How well do first-principles methods describe C7H7NS4W (P-1)?

Volume: calculated: r2SCAN+rVV10 12.78 Å³/atom | measured: 13.30 Å³/atom (296 K, diffraction)